r2SCAN meta-GGA predicts that the (001) surface of Hf2TiN2 in Immm has an electron work function of 3.63 eV. r2SCAN meta-GGA predicts that Sc₅Sn₃ in P6₃/mcm has a volume per atom of 23.4 A^3/atom. In experiments on it, the volume is 22.85 Å³/atom (diffraction). r2SCAN meta-GGA gives Sr₂RhO₄ in I4₁/acd a crystal density of 5.93 g/cm3, a decomposition energy (negative if stable) of -17 meV/atom, an energy of cohesion of 5.13 eV/atom and a density of states at the Fermi level of 0.37 per eV per atom. r2SCAN meta-GGA predicts that K₂HfF₆ in C2/c has a ΔE_f of -3.71 eV/atom. r²SCAN+rVV10 predicts that Lu₄GeSe₃ in I4/mmm (remark: 89% if the elements aren't told apart) has a surface area fraction of the dominant form on the equilibrium crystal shape of 59 %. r2SCAN meta-GGA gives NaSr₂IrO₆ in P2₁/c a net spin moment of 0.00 Bohr magnetons per atom. r2SCAN meta-GGA predicts that orthorhombic SiS₂ in Ibam has a volume per atom of 26.6 A^3/atom. In experiments on it, the volume is 24.65 Å³/atom (diffraction). HSE06 hybrid DFT predicts that Cu₈Sn₃GeS₁₂ in P1 has a ΔE_f of -0.43 eV/atom. HSE06 hybrid DFT predicts that Ca₃Si₂O₇ in P2₁/c has a calculated E_gap of 6.17 eV. r2SCAN meta-GGA predicts that CaZrV₂O₈ in I4̄ has a bulk modulus of 158 GPa. r²SCAN+rVV10 predicts that the copper interstitial (Cuᵢ) in GaGe₂Sb in I4̄2d has a binding energy E_b of one inserted Cu atom of -1.64 eV, a ΔV on adding one Cu atom of 12.2 Å³ and a change in total cell magnetisation on addition of one copper atom of 0.00 μB. optB86b-vdW predicts that rhombohedral NdOF in R3̄m has a crystal density of 6.65 g/cm3 and a decomposition energy (negative if stable) of -49 meV/atom. Measurements on NdOF (phase not stated) find a density of 6.69 g/cm³. HSE06 hybrid DFT predicts that InAsTe₃ in Pnma has a calculated direct band gap of 0.91 eV. r2SCAN meta-GGA gives Y₄AsSe₃(001) in I4/mmm (remark: on the YSe side of (001), next to Y) a ΔE‡_diss from H₂(g) (r²SCAN) of 0.75 eV, a r2SCAN H₂* dissociation barrier of 0.89 eV, a transition-state (TS) energy for H₂ splitting at the r2SCAN level of 0.75 eV and an E_ads(dissociated H₂, adjacent fragments, r2SCAN) of 0.00 eV. r2SCAN meta-GGA predicts that cubic SrSnO₃ in Pm3̄m has a crystal density of 6.31 g/cm3, a decomposition energy (negative if stable) of 35 meV/atom and an energy of cohesion of 5.16 eV/atom. Experiment gives SrSnO3 (orthorhombic, Pnma) a density of 6.56 g/cm³ (powder, X-ray density). r²SCAN+rVV10 gives RbY2CuS4 in Cmcm a hole effective mass in the lightest direction of 0.46 mₑ, a hole effective mass in the heaviest direction of 4.89 mₑ, a depth of the highest opposite-spin valence state below the valence band maximum of 0.00 eV and a splitting between the top two valence bands at the VBM of 0.13 eV. r2SCAN meta-GGA gives Fe₂Co₃Ge(101̄3) in P3̄m1 a surface energy per unit area of 2.27 J/m2. r²SCAN+rVV10 gives BaTaO₂N(201) in P4/mmm a surface energy per unit area of 1.27 J/m2. r2SCAN meta-GGA predicts that LaPd₃Pt₂(001) in Cmmm has a surface energy per unit area of 1.64 J/m2. r²SCAN+U gives Mg3Co3(AsO4)4 in P-1 a bulk modulus of 118 GPa. r²SCAN with independent particles and G0W0's gap, at 589 nm predicts that wolframite-type ScNbO₄ (gap: G0W0, wavelength: 589, thickness: 500) has a refractive index n at 589 nm (below the direct band gap) of 2.17 and a double refraction at 589 nm (if that is longer than the direct-gap wavelength) of 0.111. r²SCAN+rVV10 predicts that Zr₂Te₃(112̄0) in R3̄ has an electron work function of 4.70 eV. GGA-PBEsol predicts that Hf₃NiGe₃ in C2/m has a net spin moment of 0.00 Bohr magnetons per atom. r2SCAN meta-GGA gives Cu₅Au₇ in P4/mmm a net spin moment of 0.00 Bohr magnetons per atom.